crystal; symmetry; experiment; method; polycrystalline shear modulus G [GPa]; isotropic Young's modulus [GPa]; polycrystalline Poisson's ratio ν; elastic stiffness coefficient c11 [GPa]; elastic stiffness coefficient c12 [GPa]; elastic stiffness coefficient c13 [GPa]
chalcopyrite CuAlS₂; I4̄2d; -; r2SCANh; 38.1; 99.8; 0.309; 117; 68.8; 73.0
O'3-NaNiO2; C2/m; -; vdW-DF3-opt2; 69.4; 175; 0.260; 174; 96.3; 63.0
cubic FeS₂; -; shear modulus 132.5 GPa (pyrite), Young's modulus 299.9 GPa (pyrite), Poisson's ratio 0.137 (pyrite), C11 377 GPa (single crystal, x-ray thermal diffuse scattering), C12 31 GPa (pyrite, single crystal, 298 K); LDA; 162; 381; 0.177; 487; 51.5; 51.5
Li₂O; Fm3̄m; Young's modulus 140 GPa (ceramic), C11 202 GPa (300 K, inelastic neutron scattering), C12 25 GPa; BLYP; 67.6; 158; 0.165; 203; 16.2; 16.2